DFT results

compound  space group  theory  bulk modulus B [GPa]  experimental value
Ta₂Nb  P3̄m1  r2SCAN  194  -
tetragonal BiOCl  -  r2SCAN+rVV10  61  BiOCl (P4/nmm): bulk modulus = 54 GPa (nanostructure, high-pressure X-ray diffraction)
Th₂Rh₂Hg  P4/mbm  r2SCAN  121  -
HfMoTc  Cmcm  r2SCAN  218  -
skutterudite LaRu₄Sb₁₂  -  PBEsol  107  bulk modulus = 98 GPa
Pb₄Zr₃TiO₁₂  Pm  r2SCAN  126  -
AgInGeSe₄  I4̄  r2SCAN+rVV10  37  -
Sr₂Ag₁₆Hg  R3m  r2SCAN  77  -
SrSi₆N₈  Imm2  r2SCAN  162  -
Li₂ZnGeO₄  Pc  r2SCAN+rVV10  94  -
kingstonite (Rh3S4)  C2/m  r2SCAN  159  -
Gd₃Ni₆Ga₂  Im3̄m  r2SCAN  108  -